Task: estimate the HSE06 result for B20 cobalt monogermanide in P213 (biaxial ε∥ = -1.2%, (001) plane).
Answer: theoretical band gap 0.00 eV
As measured, unstrained CoGe (P213) has a band gap of 0 eV (metallic, no gap).

Q: What does HSE06 give for MnAl12 in Im-3 (at 10 GPa)?
A: The density of states within about 0.4 eV of the Fermi level is 0.171 states/eV per atom.

Q: What does PET-OMat-S (machine-learned potential) give for Be2CsI5 in C2?
A: The formation energy is -0.97 eV per atom.

Q: What does MACE-MPA-0 (machine-learned potential) give for La2Cu2Au3 in C2/m?
A: The formation energy is -0.55 eV per atom.

Q: What does PBEsol give for Al3NbRu4 in P4/mmm?
A: The volume is 13.8 Å³ per atom.

Task: estimate the r²SCAN result for HgKRbSb in P-6m2.
Answer: volume 38.9 Å³ per atom

Task: estimate the MS-PBEl result for Co2MoNi7W2 in C2/m.
Answer: density of states within about 0.4 eV of the Fermi level 0.961 states/eV per atom

Task: estimate the MACE-MPA-0 (machine-learned potential) result for InCuO in Cmme (remark: without LO-TO splitting).
Answer: highest zone-center phonon frequency 612 cm⁻¹

Task: estimate the SevenNet-0 (machine-learned potential) result for S5TiZr4 in C2/m.
Answer: formation energy -1.39 eV per atom

Q: What does SevenNet-0 (machine-learned potential) give for AlAs2In6Sb5 in Cm (remark: without LO-TO splitting)?
A: The highest zone-center phonon frequency is 278 cm⁻¹.

Task: estimate the r²SCAN result for Cd3Hg4Se2Te5 in R3m.
Answer: theoretical band gap 0.00 eV

Q: What does SCAN+rVV10 give for CuNi2Sb in P4/mmm?
A: The volume is 12.8 Å³ per atom.

Q: What does HSE06 give for Al2SeSi in R-3m?
A: The lowest optical phonon at the zone centre (negative if imaginary) is 31.99 cm⁻¹.

Task: estimate the PET-OMat-S (machine-learned potential) result for Rh2Si2Sr in I4/mmm.
Answer: formation energy -0.90 eV per atom

Q: What does PET-OMat-S (machine-learned potential) give for Mg2HfAu2Ga2 in R-3m?
A: The formation energy is -0.43 eV per atom.

Q: What does PET-OMat-S (machine-learned potential) give for Zr2Ti2Si3 in C2/m?
A: The volume is 17.0 Å³ per atom.